According to DFT-PBEsol, monoclinic Tl2Ga2SbBi3 (space group Pm) (-1.2% (001) biaxial strain) has a cell length a of 4.387 Å, a lattice constant b of 4.379 Å, a c-axis lattice parameter of 11.51 Å, a volumetric mass density of 9.786 g/cm^3, an avg. NN distance rNN of 2.967 Å and a smallest first-neighbour distance of gallium of 2.799 Å. According to DFT (LDA), C54 TiSi2 (uniaxially strained by +2.4% along [100]) has a cell length a of 4.848 Å, a lattice constant b of 8.121 Å, a c-axis lattice parameter of 8.407 Å, a volumetric mass density of 4.175 g/cm^3, an avg. NN distance rNN of 2.515 Å and a smallest first-neighbour distance of silicon of 2.511 Å. When TiSi2 (Fddd) is measured, a = 4.8, b = 8.268, c = 8.552 Å (diffraction, on the paper's own axes). When unstrained TiSi2 (Fddd) is measured, the density is 4.08 g/cm³ (X-ray density, X-ray diffraction). According to DFT-PBEsol, rhombohedral InGaO3 (space group R32) has a cell length a of 5.284 Å, a c-axis lattice parameter of 13.91 Å, a volumetric mass density of 6.886 g/cm^3 and an avg. NN distance rNN of 2.031 Å. At the DFT-PBE level, tetragonal ordered Zr0.5Ti0.5O2 (space group I-4m2) (-1% (001) biaxial strain) shows a cell length a of 3.880 Å, a c-axis lattice parameter of 10.40 Å, a volumetric mass density of 4.306 g/cm^3, an avg. NN distance rNN of 1.994 Å, a smallest first-neighbour distance of zirconium of 2.032 Å and a maximum distance from Zr to its first-shell neighbors of 2.202 Å. In experiments on unstrained Zr0.5Ti0.5O2 (orthorhombic, Pbcn), the density is 5.06 g/cm³. According to DFT-PBEsol, Hf2ZrTiO8 (space group P2) (+2% biaxial strain in the (001) plane) has a cell length a of 5.660 Å, a lattice constant b of 5.667 Å, a c-axis lattice parameter of 5.770 Å, a volumetric mass density of 6.416 g/cm^3, an avg. NN distance rNN of 2.019 Å and a smallest first-neighbour distance of titanium of 1.989 Å. At the DFT-PBE level, orthorhombic PtNiGe2 (space group Pmc2_1) shows a cell length a of 3.607 Å, a lattice constant b of 6.075 Å, a c-axis lattice parameter of 5.587 Å, a volumetric mass density of 10.82 g/cm^3, an avg. NN distance rNN of 2.426 Å and a smallest first-neighbour distance of nickel of 2.411 Å. According to DFT-PBE, rock-salt EuO (uniaxially strained by +1% along [111]) has a cell length a of 5.065 Å, a volumetric mass density of 8.586 g/cm^3, an avg. NN distance rNN of 2.533 Å, a smallest first-neighbour distance of europium of 2.533 Å, a maximum distance from Eu to its first-shell neighbors of 2.533 Å and an avg. transverse strain εT of -0.255 %. Experiment gives unstrained EuO (Fm-3m) a density of 8.2 g/cm³. Experiment gives unstrained EuO (fcc, Fm-3m) a = 5.143 Å (298 K). At the DFT-PBE level, monoclinic Fe3CoB4 (space group Pm) (uniaxially strained by +2% along [001]) shows a cell length a of 3.955 Å, a lattice constant b of 2.946 Å, a c-axis lattice parameter of 5.476 Å, a volumetric mass density of 7.020 g/cm^3, an avg. NN distance rNN of 1.956 Å and a smallest first-neighbour distance of boron of 1.788 Å. At the DFT-r2SCAN level, InAl3O6 (space group Cm) (+2.4% biaxial strain in the (010) plane) shows a cell length a of 12.54 Å, a lattice constant b of 3.001 Å, a c-axis lattice parameter of 5.953 Å, a volumetric mass density of 4.435 g/cm^3, an avg. NN distance rNN of 1.831 Å and a smallest first-neighbour distance of oxygen of 1.757 Å. According to DFT-PBE, YSc2InN4 (space group I4/mmm) (-2.4% uniaxial strain along [110]) has a cell length a of 4.638 Å, a c-axis lattice parameter of 9.371 Å, a volumetric mass density of 5.763 g/cm^3, an avg. NN distance rNN of 2.319 Å, a smallest first-neighbour distance of yttrium of 2.319 Å and a maximum distance from Y to its first-shell neighbors of 2.336 Å. According to rev-vdW-DF2, trigonal Ge2As2Te5 (space group P-3m1) (-1% (0001) biaxial strain) has a cell length a of 4.108 Å, a c-axis lattice parameter of 16.87 Å, a volumetric mass density of 6.287 g/cm^3, an avg. NN distance rNN of 2.903 Å, a smallest first-neighbour distance of germanium of 2.945 Å and a maximum distance from Ge to its first-shell neighbors of 2.971 Å. Measurements on unstrained Ge2As2Te5 (trigonal, P-3m1) find a = 4.084, c = 17.01 Å and a density of 6.3 g/cm³ (X-ray density). According to DFT-r2SCAN, monoclinic PtPdNi2Ge4 (space group Pm) (+1% (001) biaxial strain) has a cell length a of 5.596 Å, a lattice constant b of 3.598 Å, a c-axis lattice parameter of 5.974 Å, a volumetric mass density of 9.794 g/cm^3, an avg. NN distance rNN of 2.423 Å and a smallest first-neighbour distance of platinum of 2.415 Å. At the DFT-PBE level, hexagonal LaCrGe3 (space group P6_3/mmc) (ISPIN = 1) shows a cell length a of 6.230 Å, a c-axis lattice parameter of 5.638 Å, a volumetric mass density of 7.165 g/cm^3 and an avg. NN distance rNN of 2.623 Å. When LaCrGe3 (P63/mmc) is measured, a = 6.198, c = 5.765 Å (polycrystal, 295 K, powder X-ray diffraction). At the DFT-PBE level, orthorhombic Tm2MnC4 (space group Ibam) shows a cell length a of 7.530 Å, a lattice constant b of 9.370 Å and a c-axis lattice parameter of 4.982 Å. According to DFT-PBEsol, orthorhombic IrPt7 (space group Cmmm) (-1.5% (001) biaxial strain) has a cell length a of 5.449 Å, a lattice constant b of 10.88 Å, a c-axis lattice parameter of 3.981 Å, a volumetric mass density of 21.93 g/cm^3, an avg. NN distance rNN of 2.702 Å and a smallest first-neighbour distance of platinum of 2.695 Å. According to DFT (LDA), trigonal ordered Sn0.25Ge0.75 (space group P3m1) (uniaxially strained by +1% along [0001]) has a cell length a of 4.089 Å, a c-axis lattice parameter of 13.85 Å, a volumetric mass density of 5.574 g/cm^3, an avg. NN distance rNN of 2.511 Å, a smallest first-neighbour distance of germanium of 2.451 Å and a maximum distance from Ge to its first-shell neighbors of 2.637 Å. According to DFT (LDA), tetragonal Ba2BiTaO6 (space group I4/m) (uniaxially strained by -1.2% along [001]) has a cell length a of 5.950 Å, a c-axis lattice parameter of 8.481 Å, a volumetric mass density of 8.412 g/cm^3, an avg. NN distance rNN of 2.148 Å, a smallest first-neighbour distance of barium of 2.697 Å and a maximum distance from Ba to its first-shell neighbors of 2.979 Å. At the DFT-PBEsol level, tetragonal FePt2Ni (space group P4/mmm) (uniaxially strained by +2% along [001]) shows a cell length a of 3.786 Å, a c-axis lattice parameter of 3.702 Å, a volumetric mass density of 15.79 g/cm^3, an avg. NN distance rNN of 2.648 Å, a smallest first-neighbour distance of nickel of 2.648 Å and a maximum distance from Ni to its first-shell neighbors of 2.677 Å. Experimentally, unstrained FePt2Ni (ferronickelplatinum, P4/mmm) has a = 3.871, c = 3.635 Å and a density of 15.39 g/cm³ (calculated from X-ray cell). At the DFT-PBE level, tetragonal ordered Ba0.5Sr0.5ZrO3 (space group P4/mmm) (at 2 GPa) shows a cell length a of 4.187 Å, a c-axis lattice parameter of 8.374 Å, a volumetric mass density of 5.693 g/cm^3, an avg. NN distance rNN of 2.257 Å, a smallest first-neighbour distance of zirconium of 2.064 Å and a maximum distance from Zr to its first-shell neighbors of 2.122 Å. At the DFT-r2SCAN level, monoclinic ordered In0.5Al0.5As0.5Sb0.5 (space group Pm) (uniaxially strained by +2.25% along [100]) shows a cell length a of 7.679 Å, a lattice constant b of 4.298 Å, a c-axis lattice parameter of 7.536 Å, a volumetric mass density of 4.826 g/cm^3, an avg. NN distance rNN of 2.587 Å and a smallest first-neighbour distance of arsenic of 2.476 Å. According to DFT-PBEsol, a nanosheet of TiVO4 (uniaxial ΔL/L0 = +0.75% along the in-plane direction orthogonal to a shortest lattice vector) has a cell length a of 2.905 Å, a lattice constant b of 5.113 Å, an avg. NN distance rNN of 1.937 Å, a vertical distance between the top and bottom atoms of 1.933 Å, a smallest first-neighbour distance of titanium of 1.949 Å and a maximum distance from Ti to its first-shell neighbors of 1.979 Å. At the DFT-r2SCAN level, hexagonal Pd6GeSi2 (space group P-62m) (+3% (0001) biaxial strain) shows a cell length a of 6.729 Å, a c-axis lattice parameter of 3.346 Å, a volumetric mass density of 9.709 g/cm^3, an avg. NN distance rNN of 2.507 Å, a smallest first-neighbour distance of silicon of 2.437 Å and a maximum distance from Si to its first-shell neighbors of 2.671 Å. At the DFT-PBEsol level, trigonal ordered CuGa0.5Al0.5O2 (space group P-3m1) (+2% (0001) biaxial strain) shows a cell length a of 2.970 Å, a c-axis lattice parameter of 11.28 Å, a volumetric mass density of 5.546 g/cm^3, an avg. NN distance rNN of 1.878 Å, a smallest first-neighbour distance of aluminum of 1.951 Å and a maximum distance from Al to its first-shell neighbors of 1.951 Å. According to DFT-PBE, tetragonal LaPd2Si2 (space group I4/mmm) (+0.75% (001) biaxial strain) has a cell length a of 4.336 Å, a c-axis lattice parameter of 9.898 Å, a volumetric mass density of 7.278 g/cm^3, an avg. NN distance rNN of 2.627 Å, a smallest first-neighbour distance of silicon of 2.409 Å and a maximum distance from Si to its first-shell neighbors of 2.513 Å. In experiments on unstrained LaPd2Si2 (ThCr2Si2-type tetragonal, I4/mmm), a = 4.284, c = 9.862 Å (powder X-ray diffraction).